{"compound": "AgH", "space_group": "P63mc", "method": "DFT-PBEsol", "K0 [GPa]": 95}
{"compound": "ordered Sn0.25Si0.25Ge0.5", "space_group": "I-42d, #122", "system": "(001) in-plane biaxial strain of -3%", "method": "DFT-PBE", "remark": "doubtful", "conduction-band effective mass [m_e]": 0.25}
{"compound": "zinc lanthanum oxide ZnLa2O4", "space_group": "I4/mmm, #139", "method": "AM05", "remark": "doubtful: it includes the strain energy of another functional's geometry", "ΔEf [eV atom⁻¹]": -2.84}
{"compound": "ordered Ga0.25In0.75N", "space_group": "Pm, #6", "method": "DFT-r2SCAN", "atomic volume [Å3/atom]": 14.5}
{"compound": "hcp Y", "method": "PET-OMat-S (machine-learned potential)", "remark": "without LO-TO splitting", "maximum zone-center phonon frequency (no LO-TO splitting) [cm^-1]": 141}
{"compound": "Ni2Pt2GeSi3", "space_group": "Pm, #6", "method": "DFT-PBEsol", "electronic DOS in a window of about ±0.2 eV centered on the Fermi energy [states/eV per atom]": 0.263}
{"compound": "gallium aluminum phosphide GaAl2P3", "space_group": "I-4m2, #119", "system": "(100) in-plane biaxial strain of -1%", "method": "DFT (LDA)", "direction-averaged hole mass mh (harmonic mean) [m_e]": 0.316, "E_strained − E_unstrained [meV per atom]": 2.352, "average of the two in-plane principal stresses (tension taken as positive) [GPa]": -1.864}
{"compound": "SiO2", "space_group": "P6222", "system": "at 2 GPa", "method": "DFT-PBE", "atomic volume [Å3/atom]": 14.0, "measured": "SiO2 (P6222) at ambient pressure: volume 13.23 Å³/atom (diffraction)"}